DFT results

With DFT-r2SCAN, we obtain for MgCd2BeS4 (space group P3m1) a theoretical energy band gap of 2.24 eV.

Calculations on TiCo<sub>2</sub>Al (space group P4/mmm) (-3% [001] uniaxial strain) with DFT-PBEsol yield a cell length a of 4.099 Å, a c-axis lattice parameter of 2.811 Å, a ρ<sub>calc</sub> of 6.775 g/cm3, a mean nearest-neighbour (NN) spacing of 2.485 Å, a minimum first-shell coordination distance d<sub>min</sub> of Ti of 2.485 Å and a longest Ti–neighbour distance in the first coordination sphere of 2.485 Å.

With DFT-r2SCAN, we obtain for indium(III) antimonide (space group Pmmn) (biaxially strained by -0.5% in the (100) plane) a density of states within about 0.2 eV of the Fermi energy of 0.590 states/eV per atom and an average band velocity magnitude at E<sub>F</sub> of 7.979 10⁵ m/s.

With PBE0@PBE, we obtain for SnTeO4 (space group Cmmm) a theoretical energy band gap of 2.09 eV.

Calculations on InGaAl2N4 (space group I-4) (at 2.5 GPa) with PBE+D3 yield a V/N of 11.8 Å³/atom.

With DFT-PBEsol, we obtain for Zn<sub>3</sub>InAlO<sub>6</sub> (space group R3m) (+2% strain along [0001], no Poisson relaxation) a mean nearest-neighbour (NN) spacing of 1.970 Å, a minimum first-shell coordination distance d<sub>min</sub> of Zn of 1.978 Å and a longest Zn–neighbour distance in the first coordination sphere of 1.993 Å.

Calculations on Ta<sub>3</sub>SbO<sub>10</sub> (space group Pm) with PBE+U yield a theoretical energy band gap of 1.59 eV.

Calculations on ferrous sulfide (space group R-3m) with CHGNet 0.3.0 (machine-learned potential) yield a V/N of 13.5 Å³/atom. Measurements on FeS (P-62c) find a volume of 15.11 Å³/atom (diffraction).

With DFT-PBEsol, we obtain for Pd<sub>4</sub>Au<sub>3</sub>Ag<sub>2</sub>Sn<sub>3</sub> (space group P-3m1) (biaxially strained by -1.2% in the (11-20) plane) a density of states within about 0.4 eV of the Fermi energy of 0.390 states/eV per atom, an E(ε) − E(0) of 2.648 meV/atom and a mean in-plane stress (negative in compression) of -2.182 GPa.

Calculations on nickel(II) tungstate (space group P2/c) (+3% strain along [100], no Poisson relaxation) with SevenNet-l3i5 (machine-learned potential) (remark: not the ground state) yield an E(ε) − E(0) of 5.735 meV/atom and a uniaxial stress σ (positive in tension) of 5.352 GPa.

Calculations on Nb<sub>4</sub>AsP<sub>3</sub> (space group C2) (biaxially strained by +2.4% in the (001) plane) with DFT-PBEsol yield a density of states within about 0.2 eV of the Fermi energy of 0.143 states/eV per atom, an E(ε) − E(0) of 23.32 meV/atom and a mean in-plane stress (negative in compression) of 9.524 GPa.

With DFT (LDA), we obtain for Cu<sub>2</sub>GaAlO<sub>4</sub> (space group P-3m1) (-1% [11-20] uniaxial strain) an E(ε) − E(0) of 0.794 meV/atom and a uniaxial stress σ (positive in tension) of -2.527 GPa.

Calculations on cubic rubidium cadmium chloride (space group Pm-3m) with DFT-PBE yield a V/N of 29.3 Å³/atom. Measurements on RbCdCl3 (Pnma) find a volume of 26.90 Å³/atom (diffraction).

Calculations on Ce<sub>2</sub>GdO<sub>3</sub> (space group P-3m1) with SevenNet-0 (machine-learned potential) yield a single-crystal elastic constant C44 of 79.15 GPa, a Poisson's ratio (Voigt–Reuss–Hill average) of 0.341, a longitudinal sound velocity v<sub>l</sub> (polycrystalline) of 5.256 km/s, a transverse wave speed c<sub>T</sub> in a polycrystalline solid of 2.582 km/s and a Θ<sub>D</sub> (elastic) of 348.8 K.

Calculations on W<sub>2</sub>CoNi (space group P4/mmm) with MACE-MPA-0 (machine-learned potential) (remark: not the ground state; without LO-TO splitting) yield a highest Γ-point phonon frequency of 180 1/cm.

With DFT-PBE, we obtain for potassium nonachlorodimolybdate(III) (space group P6<sub>3</sub>/mmc) (biaxially strained by +3.6% in the (0001) plane) a net spin moment of 0.29 μ_B/atom.

Calculations on GeSi5N8 (space group Pm) (+1.5% biaxial strain in the (001) plane) with DFT-PBEsol yield a conduction-band effective mass of 0.48 m₀.

Calculations on InGa<sub>7</sub>Se<sub>7</sub>S (space group P3m1) with DFT (LDA) (remark: doubtful: it includes the strain energy of another functional's geometry) yield a formation energy per atom of -0.57 eV/atom.

With PET-OMat-S (machine-learned potential), we obtain for TaNbP<sub>2</sub> (space group P-6) a single-crystal elastic constant C44 of 65.41 GPa and a Poisson's ratio (Voigt–Reuss–Hill average) of 0.409.

With PET-OMat-S (machine-learned potential), we obtain for divanadium pentasulfide (space group Pmmn) an E − E(I4/mmm) of -198.3 meV/atom.

With DFT-PBE, we obtain for NbWCN (space group Pmm2) (remark: doubtful: it includes the strain energy of another functional's geometry) an energy relative to the Cm ordering of -5.056 meV/atom.

With GFN1-xTB (tight binding), we obtain for 21R-silicon carbide (space group R3m) a conduction-band effective mass of 0.57 m₀. When SiC (α, P63mc) is measured, the electron mass is 0.6 m_e (averaged effective mass).

With DFT-PBEsol, we obtain for SiGe (space group P63/mmc) (+2.4% uniaxial strain along [11-20], other dimensions held) an E(ε) − E(0) of 5.932 meV/atom and a uniaxial stress σ (positive in tension) of 3.662 GPa.

Calculations on AuCuSn<sub>2</sub> (space group Imm2) (biaxially strained by +3% in the (100) plane) with DFT-r2SCAN yield a density of states within about 0.2 eV of the Fermi energy of 0.343 states/eV per atom.

Calculations on lanthanum tantalate (space group P2/c) with SevenNet-0 (machine-learned potential) yield a V/N of 14.1 Å³/atom. Measurements on LaTaO4 (Cmc21) find a volume of 13.70 Å³/atom (diffraction).

With DFT-PBEsol, we obtain for Zr<sub>3</sub>HfO<sub>8</sub> (space group P-4m2) (biaxially strained by +2% in the (001) plane) an ε<sub>⊥</sub> (normal to the (001) plane) of -0.756 %.

With PET-MAD-S 1.6 (machine-learned potential), we obtain for Au<sub>2</sub>CuSn<sub>3</sub> (space group P6<sub>3</sub>/mcm) (+3% biaxial strain in (0001), no Poisson relaxation) an E(ε) − E(0) of 18.29 meV/atom and a mean in-plane stress (negative in compression) of 4.158 GPa.

Calculations on NbC (space group Fm-3m) (on the lattice of ZrC) with DFT-PBEsol yield a density of states within about 0.2 eV of the Fermi energy of 0.429 states/eV per atom and an average band velocity magnitude at E<sub>F</sub> of 7.183 10⁵ m/s.

Calculations on MnTe (space group P63/mmc) (+2.4% biaxial strain in the (0001) plane) with PET-OMat-S (machine-learned potential) (remark: doubtful: it relaxed to a cell whose proportions differ from the given one's by over 8%) yield a V/N of 23.9 Å³/atom. In experiments on unstrained MnTe (Fm-3m), the volume is 26.73 Å³/atom (diffraction).

Calculations on LiP<sub>2</sub>VSe<sub>6</sub> (space group C2) with rev-vdW-DF2 yield a degree of spin polarisation around E<sub>F</sub> of 100 % and a largest local spin magnetic moment μ<sub>spin</sub> of 1.814 μB.

With DFT-PBE, we obtain for AuCuO (space group Cmme) (remark: without LO-TO splitting) a highest Γ-point phonon frequency of 647 1/cm.

With PBE+U, we obtain for Au<sub>2</sub>VO<sub>3</sub> (space group C2/c) a V/N of 15.8 Å³/atom.